{"formula": "high-temperature hexagonal BaAl2O4", "case": "-1.2% (0001) biaxial strain", "xc": "DFT-PBEsol", "energy relative to the unstrained structure [meV per atom]": 2.612, "mean in-plane stress (negative in compression) [GPa]": -2.300}
{"formula": "Ba5Sb2OSe", "sg": "P4/mmm", "xc": "TPSSh", "theoretical minimum direct band gap [eV]": 1.098, "median optical transition energy [eV]": 4.143}
{"formula": "AcRuCoO6", "sg": "P312", "xc": "DFT-r2SCAN", "length of lattice vector a [Å]": 5.064, "unit-cell parameter c [Å]": 5.307, "ρ_calc [g/cc]": 6.804, "avg. NN distance r_NN [Å]": 1.952, "d_min(Ru–first shell) [Å]": 1.928, "distance from ruthenium to the furthest atom in its first coordination sphere [Å]": 1.928}
{"formula": "MnNi2", "sg": "P21/m", "case": "-3% [100] uniaxial strain", "xc": "HSE12s", "remark": "doubtful: the cells may be in different spin or electronic states, so their differences needn't come from the stated change", "near-Fermi-level density of states (DOS, window half-width ≈ 0.4 eV) [states/eV per atom]": 0.298, "electron spin polarization in an energy window around E_F [%]": -5.77, "maximum atom-resolved spin moment [μB]": 4.204}
{"formula": "BaCoSe2O8", "sg": "R-3", "case": "spins up-up-down", "xc": "optPBE-vdW", "total magnetic moment per atom [Bohr magnetons per atom]": 0.1}
{"formula": "UCoGa5", "sg": "P4/mmm", "xc": "DFT-PBEsol", "maximum atom-resolved spin moment [μB]": 1.532}
{"formula": "Ti2ReSSe5", "sg": "Cm", "xc": "rev-vdW-DF2", "theoretical energy band gap [eV]": 0.0}
{"formula": "Tl5HF4", "sg": "C2/m", "xc": "DFT-PBEsol", "directional harmonic mean hole mass ⟨1/m_h*⟩⁻¹ [mₑ]": 0.366}
{"formula": "Ru3Al5", "sg": "C2/m", "case": "lattice fixed to that of Ni3Al5", "xc": "DFT-r2SCAN", "avg. NN distance r_NN [Å]": 2.446, "average Ru-site bond length (12 nearest neighbors) [Å]": 2.602}
{"formula": "zinc-blende BeTe", "case": "+0.8% (111) biaxial strain", "xc": "DFT (LDA)", "directional harmonic mean hole mass ⟨1/m_h*⟩⁻¹ [mₑ]": 0.293}
{"formula": "Mg2Zn3S4Se", "sg": "I-4m2", "xc": "DFT-PBEsol", "remark": "without LO-TO splitting", "highest phonon wavenumber at q = 0 (without LO–TO splitting) [1/cm]": 396}
{"formula": "NbFeIrNi", "sg": "Pmmm", "case": "-3% (001) biaxial strain", "xc": "PBEsol+DMFT", "largest long-lived d-shell local moment in the paramagnetic state [μB]": 0.764, "highest instantaneous on-site magnetic moment of the d electrons [μB]": 1.892, "quasiparticle mass renormalization": 1.829}
{"formula": "NiAs-type BaO", "case": "-3% (10-10) biaxial strain", "xc": "DFT-HSE06", "unit-cell parameter c [Å]": 6.396, "ρ_calc [g/cc]": 6.455, "avg. NN distance r_NN [Å]": 2.676, "d_min(Ba–first shell) [Å]": 2.676, "distance from barium to the furthest atom in its first coordination sphere [Å]": 2.760, "strain along the (10-10) plane normal [%]": 2.725, "observed": "unstrained BaO (cubic, Fm-3m): density = 5.992 g/cm³ (single crystal, 298 K)"}
{"formula": "Zr6CN5", "sg": "C2/m", "case": "-1% uniaxial strain along [010]", "xc": "SevenNet-0 (machine-learned potential)", "V/N [Å^3/atom]": 12}
{"formula": "Hf2FeCd", "sg": "P4/mmm", "xc": "DFT-PBEsol", "bulk modulus K [GPa]": 123}
{"formula": "Li2GeO3", "sg": "Cmc21", "xc": "DFT-PBEsol", "min. optical phonon freq. at Γ (imag. as negative) [1/cm]": 150.8, "direction-averaged optical dielectric constant": 3.062, "long-wavelength index of refraction (isotropic average)": 1.750, "observed": "refractive index = 1.73 (orthorhombic, at 589 nm)"}
{"formula": "V3As2", "sg": "P4/m", "case": "-3% (110) biaxial strain", "xc": "DFT-PBEsol", "V/N [Å^3/atom]": 14, "observed": "unstrained V3As2 (P4/m): volume = 14.78 Å³/atom (diffraction)"}
{"formula": "BaAs3", "sg": "P21/c", "case": "on the lattice of BaP3", "xc": "DFT-PBEsol", "E_onset (α = 10 μm⁻¹) [eV]": 0.982, "reflectance at 589 nm [%]": 46.46, "real refractive index (589 nm)": 4.059, "extinction coefficient at 589 nm": 2.175, "real refractive index (193 nm)": 1.307, "extinction coefficient at 193 nm": 2.547}
{"formula": "Pt2Al3", "sg": "P-3m1", "case": "shear strain of +0.75% between the [0001] and [1-100] directions", "xc": "MEAM (force field)", "energy relative to the unstrained structure [meV per atom]": 0.011, "shearing stress [GPa]": 0.031}
{"formula": "Pb7STe6", "sg": "C2/m", "case": "(001) plane strained biaxially by +1%, remaining dimensions unchanged", "xc": "SevenNet-0 (machine-learned potential)", "energy relative to the unstrained structure [meV per atom]": 1.954, "mean in-plane stress (negative in compression) [GPa]": 0.895}
{"formula": "LiZnInSe3", "sg": "Cm", "xc": "MACE-MPA-0+D3(BJ) (machine-learned potential)", "G_VRH [GPa]": 18.45, "VRH Young's modulus [GPa]": 48.72, "Poisson's ratio (Hill)": 0.320, "longitudinal sound speed in the polycrystalline material [km/s]": 3.819, "transverse wave speed c_T in a polycrystalline solid [km/s]": 1.965, "Debye temperature from elastic constants [K]": 225.4}
{"formula": "Be4FeSn", "sg": "F-43m", "xc": "DFT-PBEsol", "remark": "without LO-TO splitting", "highest phonon wavenumber at q = 0 (without LO–TO splitting) [1/cm]": 747}
{"formula": "ZrTe", "sg": "P-6m2", "xc": "r2SCAN+D3(BJ)-ATM", "V/N [Å^3/atom]": 24, "observed": "volume = 23.63 Å³/atom (diffraction)"}
{"formula": "Ga6N3PAs2", "sg": "P3m1", "xc": "PET-OMAD-S (machine-learned potential)", "V/N [Å^3/atom]": 16}
{"formula": "TiMoCo", "sg": "P3m1", "xc": "MACE-MPA-0 (machine-learned potential)", "remark": "without LO-TO splitting", "highest phonon wavenumber at q = 0 (without LO–TO splitting) [1/cm]": 236}
{"formula": "SrAu2Al2", "sg": "P4/nmm", "xc": "MS1", "V/N [Å^3/atom]": 21}
{"formula": "Ba2IrO4", "sg": "P4/mmm", "xc": "vdW-DF2", "maximum atom-resolved spin moment [μB]": 1.584, "observed": "Ba2IrO4 (I4/mmm): ordered moment = 0.34 μB (for Ir, muon spin rotation)"}
{"formula": "Cd4Mg3S6Se", "sg": "R3m", "xc": "DFT-PBEsol", "theoretical minimum direct band gap [eV]": 1.496}
{"formula": "Ti2FeIr2PdZn2", "sg": "P-4m2", "xc": "DFT (LDA)", "near-Fermi-level density of states (DOS, window half-width ≈ 0.2 eV) [states/eV per atom]": 0.201}
{"formula": "Mn2IrO4", "sg": "Imma", "case": "Imma order with 46% unlike pairs", "xc": "DFT-PBEsol", "remark": "not the ground state", "maximum atom-resolved spin moment [μB]": 4.120, "energy difference ΔE with respect to the Cmmm ordered configuration [meV per atom]": 70.61}
{"formula": "LiSb3O4Cl2", "sg": "Amm2", "xc": "r2SCAN+D4", "low-frequency dielectric constant": 35}
{"formula": "Sn2Hg3Se2Te3", "sg": "C2/m", "xc": "PET-OMAD-S (machine-learned potential)", "formation enthalpy [eV/atom]": -0.2}